First-principles data

We ran HSE06+D3 on β-GaS (P63/mmc) (+1% uniaxial strain along [11-20]) and found that its atomic volume is 22 Å^3/atom. In experiments on unstrained GaS (P63/mmc), the volume is 21.57 Å³/atom (diffraction).
We ran DFT-PBEsol on Lu2S2Te (Immm) and found that its atomic volume is 27 Å^3/atom.
When Ga2CS (I-42d) (-3.6% biaxial strain in the (100) plane) is calculated with PBEsol+D3(BJ), the atomic volume is 15 Å^3/atom.
We ran DFT-r2SCAN on Ac2SeSBr2 (P-4m2) (+0.5% biaxial strain in the (001) plane) and found that its atomic volume is 34 Å^3/atom.
We ran DFT-HSE06 on vacancy-ordered double perovskite HfCs2Br6 (Fm-3m) and found that its atomic volume is 38 Å^3/atom.
When Ag2PbSe2 (P-3m1) is calculated with DFT-r2SCAN, the atomic volume is 25 Å^3/atom.
When SrP (P-62m) is calculated with PET-MAD-S 1.6 (machine-learned potential), the atomic volume is 28 Å^3/atom. Measurements on it find a volume of 28.14 Å³/atom (diffraction).
We ran DFT-HSE06 on Cu2Pd3W (P4/mmm) and found that its atomic volume is 14 Å^3/atom.
When Pt3Al (Pm-3m) (+1.6% biaxial strain in the (110) plane) is calculated with DFT-r2SCAN, the atomic volume is 15 Å^3/atom.
We ran vdW-DF3-opt1 on Ge2TeS2Se (Cm) and found that its atomic volume is 29 Å^3/atom.
When Ba2Ca2Zn2BiAs3 (Cm) is calculated with DFT-r2SCAN, the atomic volume is 29 Å^3/atom.
When Ta8Si3C (P-3m1) is calculated with DFT-PBEsol, the atomic volume is 16 Å^3/atom.
When Ir3Ru (Cmmm) is calculated with DFT-PBEsol, the atomic volume is 14 Å^3/atom.
When AlAg2 (P21/m) is calculated with DFT-HSE06, the atomic volume is 17 Å^3/atom.
When La2ZnGa3Al4 (P-4m2) is calculated with PET-OMAD-S (machine-learned potential), the atomic volume is 20 Å^3/atom.
We ran DFT (LDA) on SnSr2Ge2 (P2/m) and found that its atomic volume is 26 Å^3/atom.